We ran HSE03 on Au5Cu3 intermetallic (I4mm, no. 107) (pressure: 2 GPa) and found that its average volume per atom is 15.4 Å³/atom.
When CdPb3SSe3 (Cm, no. 8) is calculated with MACE-MPA-0 (machine-learned potential), the bulk elastic modulus is 42 GPa.
We ran LDA on CuNCO (P21/m, no. 11) (remark: doubtful) and found that its electron band mass is 1.76 m_0.
When GeH8 (I-4m2, no. 119) (pressure: 1 GPa) is calculated with rev-vdW-DF2, the electron band mass is 1.23 m_0.
When Cd2Hg2S3Se (P4/mmm, no. 123) (same cell size and shape as Pb2Cd2S3Se) is calculated with r2SCAN, the average distance from each atom to its closest neighbor is 2.872 Å and the average Hg-site bond length (6 nearest neighbors) is 2.897 Å.
Experiment gives unstrained Ga2O3 (C2/m) a volume of 10.44 Å³/atom (273 K, diffraction). When corundum-type gallium sesquioxide (-1.2% (10-10) biaxial strain) is calculated with MACE-MPA-0 (machine-learned potential), the average volume per atom is 9.8 Å³/atom.
When barium magnesium silicide (BaMgSi) (P63/mmc, no. 194) is calculated with PBEsol, the lowest optical phonon frequency at Γ (imaginary shown as negative) is 50.29 1/cm.
We ran PBEsol on MnFePtNi intermetallic (Pmmm, no. 47) ((001) in-plane biaxial strain of +1.5%, no out-of-plane cell relaxation) and found that its density of states within about 0.4 eV of the Fermi energy is 0.916 states/eV per atom, its maximum site-projected spin moment is 3.197 Bohr magnetons, its E(ε) − E(0) is 6.952 meV per atom and its ⟨σ∥⟩ (tension positive) is 5.889 GPa.
When sodium calcium tantalum nitride (NaCa3Ta4N8) (R-3m, no. 166) (uniaxial strain ∥ [11-20]: +1.5%) is calculated with WC, the density of states within about 0.4 eV of the Fermi energy is 0.313 states/eV per atom.
When cerium copper oxide (Ce2CuO4) (I4/mmm, no. 139) is calculated with MACE-MPA-0 (machine-learned potential), the ΔHf is -2.84 eV per atom.
When TaNbCN (P21/m) is calculated with r2SCAN, the D_calc is 11.25 g/cc and the average distance from each atom to its closest neighbor is 2.185 Å.
When ZnMg4S4Se (R3m, no. 160) is calculated with SevenNet-0 (machine-learned potential), the ΔHf is -1.27 eV per atom.
We ran SevenNet-0 (machine-learned potential) on Ge3Si2 (Imma, no. 74) and found that its average volume per atom is 22.1 Å³/atom.
When Li2PbPH (Cmcm) is calculated with r2SCAN, the density of states within about 0.2 eV of the Fermi energy is 0.073 states/eV per atom.
When barium aluminum gallium oxide (BaAl2Ga2O7) (P63/m, no. 176) (pressure: 1.5 GPa) is calculated with HSE06, the electron band mass is 0.38 m_0.
We ran PBEsol on a two-dimensional (2D) nanosheet of PtWSe2Te2 (remark: doubtful) and found that its work function is 4.64 eV.